[PET-MAD-S 1.6 (machine-learned potential)] Ge5HfN8 (Pm) (remark: without LO-TO splitting): ω_max(Γ) = 956 cm⁻¹
[MACE-MPA-0 (machine-learned potential)] AlMoTi (F-43m) (remark: without LO-TO splitting): ω_max(Γ) = 233 cm⁻¹
[DFT (r2SCAN)] ordered Ta0.75Nb0.25S2, 2D form, +1% biaxial strain in its plane (remark: without LO-TO splitting): ω_max(Γ) = 396 cm⁻¹
[GFN1-xTB (tight binding)] Al3P2As (P3m1), +1.5% biaxial strain in the (10-10) plane (remark: without LO-TO splitting): ω_max(Γ) = 396 cm⁻¹
[PET-OMAD-S (machine-learned potential)] In3GaSbP3 (R3m), -1.5% biaxial strain in the (0001) plane (remark: without LO-TO splitting): ω_max(Γ) = 314 cm⁻¹
[PET-OMat-S (machine-learned potential)] ordered Mg0.5Zn0.5Se (R-3m) (remark: without LO-TO splitting): ω_max(Γ) = 252 cm⁻¹
[PET-MAD-S 1.6 (machine-learned potential)] BN, 2D form, -2.4% uniaxial strain along a shortest lattice vector (remark: without LO-TO splitting): ω_max(Γ) = 1301 cm⁻¹
[PET-OMat-S (machine-learned potential)] BiScO3 (R3c) (remark: without LO-TO splitting): ω_max(Γ) = 628 cm⁻¹
[SevenNet-0 (machine-learned potential)] Al6NP5 (C222) (remark: without LO-TO splitting): ω_max(Γ) = 440 cm⁻¹
[rigid-ion Morse (force field)] CaSrSn2O6 (P4/mmm) (remark: without LO-TO splitting): ω_max(Γ) = 836 cm⁻¹
[PET-MAD-S 1.6 (machine-learned potential)] LaLiSe8W2 (I-4) (remark: without LO-TO splitting): ω_max(Γ) = 309 cm⁻¹
[DFT (r2SCAN)] S2Ta, 2D form, +4% biaxial strain in its plane (remark: without LO-TO splitting): ω_max(Γ) = 388 cm⁻¹
[SevenNet-l3i5 (machine-learned potential)] RbAlSiO4 (P63) (remark: without LO-TO splitting): ω_max(Γ) = 1059 cm⁻¹
[MACE-MPA-0 (machine-learned potential)] CaCd2N2 (I4/mmm) (remark: without LO-TO splitting): ω_max(Γ) = 446 cm⁻¹
[DFT (PBE)] Au2Cd3Ni3 (Pmmm), +1.6% biaxial strain in the (001) plane, other dimensions held (remark: without LO-TO splitting): ω_max(Γ) = 175 cm⁻¹
[revPBE+D3(BJ)] AsPSnZn (Pmm2) (remark: without LO-TO splitting): ω_max(Γ) = 333 cm⁻¹
[DFT (LDA)] AlN, +1.6% uniaxial strain along [0001] (remark: without LO-TO splitting): ω_max(Γ) = 720 cm⁻¹; vs observed: AlN (F-43m): highest zone-centre phonon 646 cm⁻¹ (film, infrared spectroscopic ellipsometry)
[PET-OMAD-S (machine-learned potential)] GePSe3 (P2_1/c) (remark: without LO-TO splitting): ω_max(Γ) = 465 cm⁻¹
[DFT (PBE)] HgZn2SeTe2 (P3m1) (remark: without LO-TO splitting): ω_max(Γ) = 201 cm⁻¹
[DFT (PBE)] HfO2 (Pca2_1) (remark: without LO-TO splitting): ω_max(Γ) = 720 cm⁻¹; vs observed: HfO2 (monoclinic, P21/c): highest zone-centre phonon 774 cm⁻¹ (highest Raman-active mode, Raman spectroscopy)
[optB86b-vdW] TiSi (Cmmm), +1% biaxial strain in the (010) plane, other dimensions held (remark: without LO-TO splitting): ω_max(Γ) = 343 cm⁻¹
[EAM (force field)] Fe2NiPd (P4/mmm) (remark: without LO-TO splitting): ω_max(Γ) = 257 cm⁻¹
[PET-OMat-S (machine-learned potential)] Al4N5Y (R-3m) (remark: without LO-TO splitting): ω_max(Γ) = 764 cm⁻¹
[SevenNet-l3i5+D3(BJ) (machine-learned potential)] O4TaY (P-4m2) (remark: without LO-TO splitting): ω_max(Γ) = 672 cm⁻¹; vs observed: O4TaY (C2/c): highest zone-centre phonon 825 cm⁻¹ (powder, Raman at room temperature)
[PET-OMat-S (machine-learned potential)] OPtS (P4/nmm), on the lattice of ZrOS (remark: without LO-TO splitting): ω_max(Γ) = 355 cm⁻¹
[DFT (PBE)] Mn3Pt (Pm-3m) (remark: not the ground state; without LO-TO splitting): ω_max(Γ) = 229 cm⁻¹
[DFT (LDA)] Zn2PF (P-6m2) (remark: without LO-TO splitting): ω_max(Γ) = 402 cm⁻¹
[PET-MAD-S 1.6 (machine-learned potential)] Zr2TiVSi4 (Pmmm) (remark: without LO-TO splitting): ω_max(Γ) = 376 cm⁻¹
[DFT (PBEsol)] NiRu (P4/mmm), +1.5% shear strain between [001] and [100] (remark: without LO-TO splitting): ω_max(Γ) = 246 cm⁻¹
[DFT (PBEsol)] Mg2SSe (P4/mmm) (remark: without LO-TO splitting): ω_max(Γ) = 265 cm⁻¹
[GFN1-xTB (tight binding)] ordered Si0.5Sn0.5 (C2/c), +0.5% biaxial strain in the (001) plane (remark: without LO-TO splitting): ω_max(Γ) = 513 cm⁻¹
[DFT (PBEsol)] RuGe (Pm-3m), -1.2% uniaxial strain along [001] (remark: without LO-TO splitting): ω_max(Γ) = 174 cm⁻¹